HSE06 gives AuBa₂N in R3m, rhombohedral an average volume per atom of 28.4 A^3/atom.
PBEsol+D3 predicts that SSe₂SnTeZn₃ in Cm, monoclinic has a hole effective mass (harmonic mean over directions) of 0.622 m_0.
PBEsol predicts that Cl₆LiRbSn in P312, trigonal has a single-crystal elastic constant C33 of 17.56 GPa, a single-crystal elastic constant C44 of 6.68 GPa, a Hill-averaged Poisson ratio of 0.306, a longitudinal sound velocity v_l (polycrystalline) of 2.899 km/s, a transverse sound velocity v_t of the polycrystalline aggregate of 1.534 km/s and a Debye temperature derived from elastic moduli of 165.1 K.
r²SCAN+D3(BJ) predicts that Cd₅HfMgO₈ in Immm, orthorhombic (remark: doubtful) has a relative permittivity ε_r (electronic contribution, averaged over directions) of 4.584 and a directionally averaged long-wavelength refractive index of 2.141.
r2SCAN predicts that wakefieldite (yttrium vanadate) (+1.5% uniaxial strain along [001]) has an average transverse strain of -0.435 %.
HSE06 predicts that Ti2Pd2Ni2InAl in P-4m2 (on the lattice of Ti2Pd2Au2InAl) has a density of states within about 0.2 eV of the Fermi energy of 0.579 states/eV per atom.
rVV10 gives Nb₃S₅Se in P3m1, trigonal an average volume per atom of 20.5 A^3/atom.
LDA predicts that VMoIrAu in Pmmm has a density of states within about 0.2 eV of the Fermi energy of 0.727 states/eV per atom and an average Fermi velocity of 3.814 10⁵ m/s.
r2SCAN predicts that LaAuS2 in Pmma (remark: doubtful: the gap is so narrow that the bands may be inverted) has a conduction-band effective mass of 0.50 m_0.
MGGAC predicts that LiKPdH2 in I4mm has a density of states within about 0.2 eV of the Fermi energy of 0.050 states/eV per atom.
BEEF-vdW predicts that HgSb2S4 in C2/m has an E_f of -0.27 eV/atom.
MACE-MPA-0 (machine-learned potential) predicts that SrNiCuZn in R3m has a Hill shear modulus of 25.25 GPa, a Young's modulus (Voigt–Reuss–Hill average) of 64.22 GPa, a single-crystal elastic constant C11 of 120.5 GPa, a single-crystal elastic constant C12 of 46.44 GPa, a single-crystal elastic constant C13 of 11.13 GPa and a single-crystal elastic constant C33 of 70.80 GPa.
r2SCAN gives strontium nitride hydride in P3̄m1, trigonal (on the lattice of Ba2NH) (remark: doubtful) a lowest zone-center optical phonon frequency (negative if imaginary) of -104.2 cm⁻¹.
r2SCAN gives Al2HfO5 in C2/c (remark: doubtful) a conduction-band effective mass of 1.12 m_0.
r2SCAN gives Co₂Cu₂NiPt in P4/mmm, tetragonal (-1% biaxial strain in the (001) plane) a theoretical band gap of 0.00 eV.
PBEsol predicts that bismuth oxyselenide in I4/mmm, tetragonal has a lowest zone-center optical phonon frequency (negative if imaginary) of 55.55 cm⁻¹, a κ_l,avg (300 K) of 2.768 W/m·K, a κ_ph(300 K) perpendicular to the c axis of 3.356 W/m·K, a c-axis phonon thermal conductivity κ_ph at T = 300 K of 1.593 W/m·K and an average κ_L at 300 K (isotopically pure) of 2.790 W/m·K. In experiments on Bi2O2Se (I4/mmm), the thermal conductivity is 1 W/(m K) (polycrystal, 295 K, measured total), the thermal conductivity is 1.74 W/(m K) (single crystal, in the basal plane, 300 K, frequency-domain thermoreflectance) and the thermal conductivity is 0.92 W/(m K) (single crystal, along c, 300 K, frequency-domain thermoreflectance).
PET-OMat-S (machine-learned potential) predicts that ordered In₀.₂Ga₀.₈P₀.₂Sb₀.₈ in R3m, rhombohedral has a single-crystal elastic constant C44 of 23.35 GPa, a Hill-averaged Poisson ratio of 0.265, a hardness (Vickers, empirical estimate) of 3.761 GPa, a longitudinal sound velocity v_l (polycrystalline) of 3.891 km/s, a transverse sound velocity v_t of the polycrystalline aggregate of 2.201 km/s and a Debye temperature derived from elastic moduli of 236.0 K.
MACE-MPA-0 (machine-learned potential) gives O₂ScY in R3̄m, rhombohedral an average volume per atom of 16.1 A^3/atom.
r2SCAN predicts that ordered Sn₀.₅Si₀.₅S₂ in I4̄, tetragonal has a Debye temperature derived from elastic moduli of 241.7 K.
r²SCAN+rVV10 gives CaCuYZn in F4̄3m, cubic a density of states within about 0.2 eV of the Fermi energy of 0.619 states/eV per atom and an average Fermi velocity of 4.999 10⁵ m/s.
HSEsol gives HfN₂TiZr in R3m, rhombohedral a density of states within about 0.2 eV of the Fermi energy of 0.257 states/eV per atom.
HSE06 gives MgPb₂SnTe₄ in P4mm, tetragonal (on the lattice of Pb2CdSnTe4) a theoretical min. direct gap of 0.653 eV.
HSE06 predicts that ordered Cd₀.₂₅Zn₀.₇₅O in R3m, rhombohedral (-1.6% biaxial strain in the (11-20) plane) has a theoretical band gap of 1.67 eV. In experiments on Cd0.25Zn0.75O (alloy, P63mc), the band gap is 2.46 eV (film, near-band-edge luminescence).
SevenNet-l3i5 (machine-learned potential) gives MgGa2O3Se in P1 an average volume per atom of 16.1 A^3/atom.
PET-OMat-S (machine-learned potential) gives MgTe₆Zn₅ in P3m1, trigonal a lowest zone-center optical phonon frequency (negative if imaginary) of 22.54 cm⁻¹, a κ_l,avg (300 K) of 9.036 W/m·K, a κ_ph(300 K) perpendicular to the c axis of 9.215 W/m·K, a c-axis phonon thermal conductivity κ_ph at T = 300 K of 8.678 W/m·K and an average κ_L at 300 K (isotopically pure) of 9.286 W/m·K.
PET-OMat-S (machine-learned potential) predicts that Ca2Pd3Si in R-3m (-1% biaxial strain in the (11-20) plane) has a lowest zone-center optical phonon frequency (negative if imaginary) of 82.86 cm⁻¹.
optB88-vdW gives Ir₅Pt₃ in P4/mmm, tetragonal (at 7.5 GPa) a density of states within about 0.2 eV of the Fermi energy of 1.316 states/eV per atom.
r2SCAN predicts that GaAl4P5 in I-4 (+1% biaxial strain in the (110) plane, other dimensions held) has an avg. NN distance r_NN of 2.383 Å, a distance from phosphorus to the closest atom in its first coordination shell of 2.383 Å and a distance from P to its farthest first-shell neighbor of 2.390 Å.
HSEsol predicts that F₂IK in P6₃/mmc, hexagonal (+3% biaxial strain in the (10-10) plane, other dimensions held) (remark: without LO-TO splitting) has a maximum zone-center phonon frequency (no LO-TO splitting) of 477 cm⁻¹.
r2SCAN predicts that rutile ruthenia (-1.5% biaxial strain in the (001) plane) has a lattice strain Δd/d_0 of the (001) planes of 1.081 %.
PBEsol predicts that Cu₄PdTa in F4̄3m, cubic has a lowest zone-center optical phonon frequency (negative if imaginary) of 104.1 cm⁻¹, an e-ph coupling constant of 0.523 and an electronic mean free path ℓ at 300 K of 2.819 nm.
HSE06 gives AgGaSTe in Cc, monoclinic a lowest zone-center optical phonon frequency (negative if imaginary) of 35.93 cm⁻¹.